Calculated properties

Mg10Mn3O16 in Pmmm
functional: r2SCAN+U
E_form: -2.70 eV/atom

InHf3Se6 in P-31m
functional: r2SCAN+rVV10
E_form: -1.33 eV/atom

CdCl2 in P-3m1
functional: r2SCAN+rVV10
E_form: -1.43 eV/atom
measured: CdCl2 (CdCl2 type, R-3m): formation enthalpy = -93.6 kcal/mol (298 K)

MnThGeO6 in P312
functional: r²SCAN
E_form: -2.68 eV/atom

GaCrMo2O8 in Cmm2
functional: r2SCAN+U
E_form: -2.10 eV/atom

infinite-layer BaCuO2
functional: r2SCAN+U
E_form: -1.85 eV/atom

GeS2 in P3221
functional: r2SCAN+rVV10
E_form: -0.33 eV/atom
measured: GeS2 (P21/c): formation enthalpy = -125 kJ/mol (at 298 K, by fluorine bomb calorimetry)

Pb4La2SnTe9 in C2/m
functional: r2SCAN+rVV10
E_form: -0.75 eV/atom